{"compound": "zirconium chloronitride (ZrNCl)", "system": "2D form", "method": "PBEsol", "ionization energy [eV]": 6.47}
{"compound": "Ge2SiN4", "space_group": "Cc, #9", "method": "PBE", "lattice constant a [Å]": 6.807, "lattice constant b [Å]": 9.556, "lattice constant c [Å]": 5.853}
{"compound": "CrTe", "space_group": "Fm-3m", "system": "Fe substituting for Cr, 1 in 16", "method": "vdW-DF-C09", "remark": "doubtful: it includes the strain energy of another functional's geometry", "substitution energy [eV]": 0.91}
{"compound": "Si4Ge3C", "space_group": "P-43m, #215", "system": "neutral point defect Vac_Ge, 32-atom cell, from the pure elements", "method": "LDA", "remark": "doubtful: it includes the strain energy of another functional's geometry", "defect formation energy [eV]": 2.80}
{"compound": "permingeatite (Cu3SbSe4)", "system": "point defect Zn_Cu (site 1 of 2), 1 in 12", "method": "PBEsol", "substitution energy [eV]": -0.61}
{"compound": "Al3AsN2", "space_group": "Cmc2_1, #36", "method": "BLYP", "hole mass (harmonic mean over directions) [m_e]": 0.967}
{"compound": "Cd3ZnS2Te2", "space_group": "Cmm2", "system": "Ga substituting for Zn, 1 in 4", "method": "MACE-MPA-0 (machine-learned potential)", "substitution energy [eV]": 0.41}
{"compound": "2H-carborundum (10-10) surface", "space_group": "P6_3mc, #186", "system": "16.0 Å film, hydrogen-capped", "method": "PBE", "electron affinity [eV]": 2.42}
{"compound": "gray elemental selenium", "system": "neutral point defect H_i, 27-atom cell", "method": "r2SCAN+D3(BJ)", "remark": "doubtful", "net spin moment of the cell [μB]": 0.333, "largest spin moment on one atom [μB]": 0.094}
{"compound": "NaBeAs", "space_group": "P63/mmc", "system": "(11-20) surface, 7.6 Å film", "method": "SCAN", "electron affinity [eV]": 2.72}
{"compound": "GeSc2Se2Te2", "space_group": "R3m, #160", "system": "point defect P_Se (3-fold site), 1 in 8", "method": "PET-OMAD-S (machine-learned potential)", "remark": "doubtful: it includes the strain energy of another functional's geometry", "substitution energy [eV]": 1.67}
{"compound": "Zn3HgS2Se2", "space_group": "Amm2, #38", "method": "PBEsol", "bulk modulus [GPa]": 67}
{"compound": "ZnMg5O6", "space_group": "P31m, #157", "system": "neutral point defect Vac_O (site 2 of 3), 36-atom cell, from the pure elements", "method": "r2SCAN", "defect formation energy [eV]": 6.82}
{"compound": "Ga3In4P6As", "space_group": "Cm, #8", "system": "point defect Ge_P (site 5 of 6), 1 in 12", "method": "r2SCAN", "calculated widest gap near the Fermi level [eV]": 1.082, "calculated gap between filled and empty levels [eV]": 0.000}
{"compound": "zinc-blende aluminum monophosphide (1 1 0) surface", "system": "17.4 Å film", "method": "SCAN", "calculated smallest direct gap [eV]": 1.844, "lab value": "bulk AlP (F-43m): smallest direct gap 3.62 eV"}
{"compound": "Sn2AlLiO6", "space_group": "R3, #146", "system": "neutral point defect Vac_Li, 40-atom cell", "method": "PBEsol", "net spin moment of the cell [μB]": 1, "largest spin moment on one atom [μB]": 0.149}
{"compound": "MoW3Se4Te3S", "space_group": "Pm, #6", "method": "PBEsol", "hole mass (harmonic mean over directions) [m_e]": 1.003}
{"compound": "theta-Al2O3", "space_group": "C2/m", "method": "PBEsol", "lattice constant a [Å]": 11.81, "lattice constant b [Å]": 2.921, "lattice constant c [Å]": 5.637, "density [g/cm³]": 3.591, "mean distance to the nearest neighbour [Å]": 1.792, "β of the conventional cell [°]": 104.1, "lab value": "a = 11.854, b = 2.904, c = 5.622 Å (neutron powder diffraction, on the paper's own axes), density 3600 kg/m³ (θ, approximate value)"}
{"compound": "HfTi2CN2", "space_group": "I4/mmm, #139", "system": "neutral point defect N_i, 30-atom cell", "method": "PBE", "density of states within about 0.4 eV of the Fermi level [states/eV per atom]": 0.307}
{"compound": "Al3Ga2As4Sb (11-20) surface", "space_group": "R3m, #160", "system": "8.2 Å film", "method": "PBE+D3", "electron affinity [eV]": 3.99}
{"compound": "Zn2Ag4Si2S7O", "space_group": "P1, #1", "method": "MACE-MPA-0+D3(BJ) (machine-learned potential)", "bulk modulus [GPa]": 55}
{"compound": "TiSiC2 (11-20) surface", "space_group": "P3m1, #156", "system": "9.7 Å film", "method": "PBEsol", "ionization energy [eV]": 4.31}
{"compound": "Sb4S3SeTe2", "system": "point defect Pb_Sb (site 3 of 4) in a sheet, 1 in 16", "method": "PBEsol", "lattice constant a [Å]": 4.001, "lattice constant b [Å]": 6.974, "height between the outermost atoms [Å]": 7.073, "mean distance from the doped site to its 6 nearest neighbours [Å]": 3.072, "change in area per atom [%]": -0.063}
{"compound": "magnesium tin nitride (MgSnN2)", "space_group": "P3m1, #156", "system": "(11-20) facet, 5.2 Å film", "method": "PBE", "surface energy [J/m2]": 1.33}
{"compound": "ferroelectric LiTaO3", "space_group": "R3c", "system": "(11-20) surface, 10.4 Å film", "method": "r2SCAN+rVV10", "ionization energy [eV]": 7.25}
{"compound": "CsTiCl3", "space_group": "Pm-3m", "method": "PBEsol", "remark": "not the ground state", "lattice constant a [Å]": 5.000, "density [g/cm³]": 3.814, "mean distance to the nearest neighbour [Å]": 2.707, "mean distance from Cl to its 2 nearest neighbours [Å]": 2.500}
{"compound": "Zr2HfSeS5", "system": "2D form", "method": "PBEsol", "remark": "doubtful: the cell and its end members may not have kept one structure", "energy of mixing from Hf3SeS5 and Zr3SeS5 as such sheets [meV/atom]": 0.397}
{"compound": "Au2In3Sb", "space_group": "R3m", "system": "neutral Au vacancy (next to 7 In and 1 Sb), under +2% of biaxial strain in the (0001) plane (on the ordered crystal's own axes), 24-atom cell, from the pure elements", "method": "PBE+D3(BJ)", "remark": "doubtful: it includes the strain energy of another functional's geometry", "defect formation energy [eV]": 0.89}
{"compound": "LiAg2Ga", "space_group": "Fm-3m", "system": "Pd substituting for Ag, 1 in 16", "method": "PBEsol", "lattice constant a [Å]": 6.237, "mean distance from the doped site to its 8 nearest neighbours [Å]": 2.649, "change in volume per atom [%]": -0.502}
{"compound": "TiTaRu2", "space_group": "P4/mmm", "system": "(110) surface, 8.7 Å film", "method": "rVV10", "remark": "doubtful: it includes the strain energy of another functional's geometry", "surface energy [J/m2]": 2.45}
{"compound": "Mo2S2SeTe", "space_group": "Cm", "system": "sheet, 1 layer", "method": "PBE+D3(BJ)", "remark": "doubtful", "ionization energy [eV]": 4.82}
{"compound": "SnMg4SiO8", "space_group": "F-43m, #216", "system": "neutral point defect Si_Mg, 28-atom cell, from the pure elements", "method": "r2SCAN", "remark": "doubtful", "defect formation energy [eV]": 4.76}